Simulation summary

| formula | space group | case | measured | functional | mean atomic volume [Å³/atom] |
|---|---|---|---|---|---|
| NbAu₂ | I4/mmm | - | NbAu2 (P6/mmm): volume = 16.69 Å³/atom (diffraction) | r²SCAN | 17.4 |
| Bi₂S₂BrI | Pmm2 | - | - | r2SCAN+D3(BJ) | 33.0 |
| Ag₂Cd₂In₂TeSe₅ | P1 | - | - | HSE06 | 29.5 |
| SnB₂TiS₆ | R-3 | - | - | HSEsol | 19.6 |
| PbSn₃S₄ | Cmmm | - | - | LAK | 26.8 |
| AgCu₅ | P4/mmm | uniaxial [110] strain of -1.5% | - | LDA | 11.8 |
| tetragonal barium titanate | P4mm | - | volume = 12.85 Å³/atom (diffraction) | PBEsol | 12.7 |
| Rh₃P₂ | P-4m2 | - | - | PET-MAD-S 1.6 (machine-learned potential) | 13.9 |
| Cu₃PTe₄ | P-43m | - | - | r2SCAN+SOC | 25.7 |
| SrCuAs | P6₃/mmc | - | - | PET-OMat-S (machine-learned potential) | 22.8 |
| CuAl₅ | P2/m | - | - | r²SCAN | 15.1 |
| CaAlSiN3 | P21 | - | - | PET-MAD-S 1.6 (machine-learned potential) | 11.7 |
| Ag₂CdSiSe₄ | I-42m | - | - | HSE06 | 25.9 |
| TiAs₂S₆ | R3 | (0001) biaxial strain, ε = -0.75% | - | rVV10 | 24.0 |
| SrCdSi | P6₃/mmc | - | - | HSE06 | 26.7 |
| Li₇TaO₆ | R3 | (0001) biaxial strain, ε = +2.4% | - | r2SCAN+rVV10+SOC | 9.4 |
| bismuth sulfobromide | P2₁/m | (100) biaxial strain, ε = -1.6% | unstrained BiSBr (Pnma): volume = 26.00 Å³/atom (diffraction) | rVV10 | 30.5 |
| Mg6IrRh2Cu3 | C2/m | at 12 GPa | - | BLYP | 14.3 |
| BaAu2AgZn2 | C2/m | - | - | PET-OMat-S (machine-learned potential) | 22.8 |
| Rh₂PtGa | P4/mmm | - | - | r²SCAN | 14.2 |
| Ag₂In₂GeO₆ | C2/m | - | - | r²SCAN | 14.6 |
| Ba₂Rh₂Si | R-3m | - | - | r2SCAN+SOC | 30.4 |
| SnGeSe3 | P21/c | - | - | rVV10 | 28.5 |
| TaNbW2BC | P1 | - | - | r²SCAN | 13.4 |